Calculated properties

| formula | symmetry | system | theory | remark | result | measured |
|---|---|---|---|---|---|---|
| chalcopyrite BeSnAs₂ | - | temperature: 300, doping: 20 | a constant relaxation time in r2SCAN with spin-orbit coupling | - | n-type Seebeck coefficient S (CRTA, n = 10²⁰ cm⁻³, T = 300 K) -94 μV/K; p-type Seebeck coefficient S (CRTA, p = 10²⁰ cm⁻³, T = 300 K) 96 μV/K | - |
| Sc₁₁Ga₂₀MoO₄₈ | P1 | - | DFT (r2SCAN) | - | density 5.34 g/cm3; energy of cohesion 5.66 eV per atom | - |
| SrIn2S4 | Pnma | - | r2SCAN+rVV10 | - | magnetic moment per atom 0.00 μ_B/atom | - |
| T′-La₂CuO₄ | I4/mmm | - | DFT (r2SCAN) | - | volume 14.4 A^3/atom | La2CuO4 (Cmce): volume = 13.58 Å³/atom (diffraction) |
| spinel Cu₂GeO₄ | I4₁/amd | - | DFT (r2SCAN) | - | volume 10.8 A^3/atom | - |
| LaAg₃S₃ | R-3 | carriers: electrons | hybrid DFT (HSE06) | - | HSE06 minimum same-k energy spacing from the lowest conduction band to the next near the conduction band minimum (up to 5 eV) 1.38 eV | - |
| Y₇Cu₃Te₁₂ | P1 | - | an optimally tuned hybrid with spin-orbit coupling | - | calculated band-gap energy 1.14 eV | - |
| SrNi2Sb2 | I4/mmm | (001) surface, no spin | r2SCAN+rVV10 | - | work function Φ 2.44 eV | - |
| In5SnSb3Te | P1 | neutral In vacancy, In-rich | r2SCAN+rVV10 | - | formation enthalpy 1.97 eV | - |
| Sr₂Ni₅Zn₁₂ | R-3m | compare: elements | DFT (LDA) | - | volume V calculated within the local density approximation (LDA) 14.34 A^3/atom; E_f (LDA) -0.241 eV per atom | - |
| MgSb2Te4 | R-3m | - | DFT (r2SCAN) | - | bulk modulus B 23 GPa | - |
| Mg₃Ag₂ | I4/mmm | - | r2SCAN+rVV10 | - | volume 18.6 A^3/atom | - |
| Zn₂AlO₂N | Cmc2₁ | neutral vacant zinc site (Va_Zn), zinc chemical potential at its upper limit | DFT (r2SCAN) | - | formation enthalpy 5.37 eV | - |
| AgMgGaTe3 | I-42d | - | hybrid DFT (HSE06) | - | calculated band-gap energy 1.67 eV | - |
| Cd4TeSe3 | P-43m | - | hybrid DFT (HSE06) | - | calculated lowest direct bandgap 1.40 eV | - |
| ScHf₃ | P6₃/mmc | - | DFT (r2SCAN) | - | elongation of the equilibrium morphology 1.08; ECS flatness 1; dominant facet family's share of the equilibrium crystal shape (ECS) area 41 %; Wulff-averaged surface energy 1.87 J/m^2; formation energy E_f of 5 nm NPs 0.333 eV per atom; Wadell sphericity of the Wulff polyhedron 0.97 | - |
| K₂CdSnO₄ | C2 | - | DFT (r2SCAN) | - | ion-clamped dielectric constant (r²SCAN) 3.36 | - |
| (10-10) MnP₂O₇ surface | P6₃/m | - | r2SCAN+U | with the H2O split | adsorption energy for H₂O bound to a cationic metal or metalloid centre -1.61 eV | - |
| (10-14) NaBiTe₂ surface | R-3m | - | r2SCAN+rVV10 | - | ionisation energy 5.01 eV | - |
| malayaite (CaSnSiO₅) | - | - | r2SCAN+rVV10 | - | self-trapped hole level depth 2.34 eV; stabilisation energy of the self-trapped hole relative to the delocalised hole 0.953 eV | - |
| Sr₈Ca₁₅ScSb₁₆ | Cm | - | hybrid DFT (HSE06) | - | volume 36.3 A^3/atom | - |
| Al₂GeS | I-42d | - | DFT (r2SCAN) | - | E_f -0.51 eV per atom | - |
| hexagonal La2O3 | P-3m1 | - | r2SCAN+rVV10 | - | E_f -3.74 eV per atom | formation enthalpy = -428.7 kcal/mol (hexagonal, 298.15 K) |
| Ho₃SnSe₂ | P-3m1 | - | r2SCAN+rVV10 | - | density 8.50 g/cm3; decomposition energy (negative if stable) 65 meV/atom; electronic density of states at the Fermi level N(E_F) 0.35 per eV per atom | - |
| (111) CsCl-type MgAg surface | - | - | DFT (r2SCAN) | - | work function Φ 3.78 eV | - |
| Ti₃TaIn₂ | P4/mmm | - | r2SCAN+rVV10 | - | bulk modulus B 115 GPa | - |
| Heusler MgNi2In | Fm-3m | (331) surface, no spin | DFT (r2SCAN) | - | work function Φ 4.10 eV | - |
| BiCo₈O₄(PO₄)₃F₄ | P1 | - | r2SCAN+U | - | E_f -1.88 eV per atom | - |
| Magnéli phase V₄O₇ | - | - | hybrid DFT (HSE06) | - | magnetic moment per atom 0.00 μ_B/atom | - |
| (001) LiPdIn₄ surface | I4/mcm | - | r2SCAN+rVV10 | - | surface energy σ 0.75 J/m^2 | - |
| Cu₂GeTeS₂ | Cc | - | DFT (r2SCAN) | - | density 5.20 g/cm3; decomposition energy (negative if stable) 22 meV/atom; energy of cohesion 3.61 eV per atom | - |
| MgZn2S3 | Cmc21 | pH: 7 | a Pourbaix diagram (r2SCAN, with tabulated energies of ions and oxides) | - | ΔG_pbx (pH 7, 0 V) 0.21 eV per atom; mole fraction of constituent elements other than O and H leached or evolved as gas at 0 V, pH 7 33 %; V(O-containing solid products)/V(parent) at pH 7, E = 0 V 0.0 | - |